With PBEsol, we obtain for SnSi<sub>2</sub>O<sub>6</sub> [C2] (biaxially strained by -1.5% in the (001) plane) a longest O bond length in the first coordination shell of 1.648 Å and a relative change in the (001) interplanar spacing of 0.623 %.
Calculations on Li2PbNAs [P4/mmm] (-1% biaxial strain in the (001) plane) with PBE yield a unit-cell parameter a of 4.124 Å, a lattice parameter c of 4.756 Å, a ρ<sub>calc</sub> of 6.363 g/cm3, a mean nearest-neighbour (NN) spacing of 2.296 Å, a minimum distance from Pb to its nearest neighbors of 2.378 Å and a longest Pb bond length in the first coordination shell of 2.378 Å.
With LDA, we obtain for BN [P-6m2] (+0.5% uniaxial strain along [11-20]) (remark: without LO-TO splitting) a highest phonon wavenumber at q = 0 (without LO–TO splitting) of 1416 cm-1. Measurements on unstrained BN (hexagonal, AA' stacking, P63/mmc) find a highest zone-centre phonon of 1367 cm⁻¹ (infrared spectroscopy).
Calculations on zircon-type ScPO4 [I41/amd] with HSE06 yield a calculated E<sub>gap</sub> of 6.79 eV. In experiments on ScPO4 (I41/amd), the optical gap is 7.0 eV (single crystal, excitonic).
Calculations on fluorite-type magnesium fluoride (uniaxially strained by -1% along [110]) with PBE yield a lowest optical phonon frequency at Γ (imaginary shown as negative) of 217.6 cm-1.
Calculations on PtS2 [P63mc] with LDA yield a Hill shear modulus of 34.13 GPa, a Hill-averaged Young's modulus of 86.86 GPa, an elastic tensor component C<sub>11</sub> of 198.9 GPa, an elastic tensor component C<sub>12</sub> of 80.66 GPa and an elastic tensor component C<sub>13</sub> of 31.40 GPa.
With SevenNet-0+D3(BJ) (machine-learned potential), we obtain for BaAl2SnO6 [R32] a lowest optical phonon frequency at Γ (imaginary shown as negative) of -217.9 cm-1.
With PBE+D3(BJ), we obtain for WMo<sub>2</sub>VS<sub>8</sub> [Pmm2] (biaxially strained by -2.25% in the (100) plane) a DOS within ~0.4 eV of E<sub>F</sub> of 0.243 states/eV per atom, a strain energy E<sub>s</sub> of 9.342 meV atom⁻¹ and a mean in-plane normal stress in the tension-positive convention of -3.857 GPa.
With PBEsol, we obtain for In<sub>3</sub>AsSb<sub>2</sub> [Imm2] (biaxially strained by +0.75% in the (001) plane) a lowest optical phonon frequency at Γ (imaginary shown as negative) of 39.96 cm-1.
Calculations on GeSb<sub>2</sub>S<sub>4</sub> [R-3m] with rVV10 yield a mean atomic volume of 23.4 A^3/atom.
Calculations on MgZnO2 [P3m1] with PBEsol (remark: without LO-TO splitting) yield a highest phonon wavenumber at q = 0 (without LO–TO splitting) of 597 cm-1.
With WC, we obtain for ordered AlP<sub>0.75</sub>As<sub>0.25</sub> [R3m] (uniaxially strained by -0.5% along [11-20]) (remark: doubtful) an electron band mass of 0.32 mₑ.
With PET-OMat-S (machine-learned potential), we obtain for Ca<sub>2</sub>MgPdCu [Imm2] a formation enthalpy of -0.40 eV/atom.
With r2SCAN+rVV10, we obtain for ScPb<sub>2</sub>SbO<sub>6</sub> [P4/mmm] (remark: without LO-TO splitting) a highest phonon wavenumber at q = 0 (without LO–TO splitting) of 802 cm-1.
With LDA, we obtain for Ru$_{2}$Hf$_{2}$AsP [P$\bar{6}$] (under biaxial strain of +2% in the (0001) plane) a DOS within ~0.4 eV of E<sub>F</sub> of 0.581 states/eV per atom, a strain energy E<sub>s</sub> of 12.33 meV atom⁻¹ and a mean in-plane normal stress in the tension-positive convention of 6.551 GPa.
Calculations on ordered Sn<sub>0.25</sub>Si<sub>0.75</sub>O<sub>2</sub> [Pmmm] with PBE0@PBE yield a calculated lowest direct band-gap energy E<sub>dir</sub> of 5.824 eV.
With MACE-MPA-0 (machine-learned potential), we obtain for LaYSc2O6 [P-3m1] (-1.5% biaxial strain in the (0001) plane) a mean atomic volume of 14.3 A^3/atom.
Calculations on In<sub>3</sub>Al<sub>3</sub>P<sub>4</sub>As<sub>2</sub> [Cm] (biaxially strained by +0.8% in the (010) plane) with PET-OMat-S+D3(BJ) (machine-learned potential) yield a strain energy E<sub>s</sub> of 1.330 meV atom⁻¹ and a mean in-plane normal stress in the tension-positive convention of 1.105 GPa.
With rev-vdW-DF2, we obtain for ordered Ta<sub>0.5</sub>Nb<sub>0.5</sub>WS<sub>4</sub> [P-6m2] (fixed TaNbW<sub>2</sub>Se<sub>8</sub> cell) a mean nearest-neighbour (NN) spacing of 2.481 Å and an average distance from the S site to its 3 nearest neighbors of 2.481 Å.
With PBE, we obtain for RuNi<sub>2</sub>Si<sub>6</sub> [P-3m1] (shear strain of +1.5% between the [11-20] and [1-100] directions) a DOS within ~0.2 eV of E<sub>F</sub> of 0.257 states/eV per atom, a strain energy E<sub>s</sub> of 0.457 meV atom⁻¹ and a shear stress σ<sub>s</sub> of 0.694 GPa.
With PET-OMat-S (machine-learned potential), we obtain for CuAuSn<sub>8</sub> [C222] an incompressibility of 47 GPa.
With r²SCAN, we obtain for Ge3Si [P-6m2] (+1% uniaxial strain along [0001]) a unit-cell parameter a of 3.946 Å, a lattice parameter c of 13.18 Å, a ρ<sub>calc</sub> of 4.598 g/cm3, a mean nearest-neighbour (NN) spacing of 2.418 Å, a minimum distance from Si to its nearest neighbors of 2.382 Å and a longest Si bond length in the first coordination shell of 2.419 Å.
With PBEsol, we obtain for TiMoN<sub>2</sub> [P-6m2] (biaxially strained by +1.6% in the (0001) plane) a DOS within ~0.2 eV of E<sub>F</sub> of 0.379 states/eV per atom, an avg. Fermi velocity v<sub>F</sub> of 1.988 10⁵ m/s, a strain energy E<sub>s</sub> of 11.29 meV atom⁻¹ and a mean in-plane normal stress in the tension-positive convention of 11.50 GPa.
With PBEsol, we obtain for ZrSi2O6 [C2] an average distance from the Zr site to its 4 nearest neighbors of 1.943 Å.
With PBEsol, we obtain for PbSi<sub>2</sub>N<sub>4</sub> [Imma] a lowest optical phonon frequency at Γ (imaginary shown as negative) of 42.76 cm-1.
With GFN1-xTB (tight binding), we obtain for 3C-silicon carbide (shear strain of +3.6% between the [001] and [110] directions) a hole conductivity effective mass (directional harmonic mean) of 0.758 mₑ, a strain energy E<sub>s</sub> of 8.085 meV atom⁻¹ and a shear stress σ<sub>s</sub> of 6.376 GPa. In the lab, unstrained SiC (3C, F-43m) shows a hole mass of 0.45 m_e.
With SevenNet-0 (machine-learned potential), we obtain for NiAgSi4 [P4/mmm] (remark: without LO-TO splitting) a highest phonon wavenumber at q = 0 (without LO–TO splitting) of 342 cm-1.
With PBE0@PBE, we obtain for α-calcium fluoride (uniaxially strained by +0.5% along [001]) a calculated lowest direct band-gap energy E<sub>dir</sub> of 10.24 eV. Experimentally, unstrained CaF2 (Fm-3m) has a smallest direct gap of 12.1 eV (far-UV reflectance).
Calculations on CoSi [P4/mmm] with SCAN yield a DOS within ~0.2 eV of E<sub>F</sub> of 0.430 states/eV per atom, a spin polarization P close to the Fermi level of -43.88 % and a max. atomic spin moment m<sub>s</sub> of 0.784 Bohr magnetons.
With rev-vdW-DF2, we obtain for SrSnS3 [R3m] (at 4.5 GPa) a mean atomic volume of 22.5 A^3/atom.
Calculations on ordered AlAs<sub>0.5</sub>Sb<sub>0.5</sub> [R3m] with PW91 yield a calculated lowest direct band-gap energy E<sub>dir</sub> of 0.522 eV.
Calculations on In2AsSb [P-4m2] with r²SCAN yield a mean atomic volume of 31.8 A^3/atom.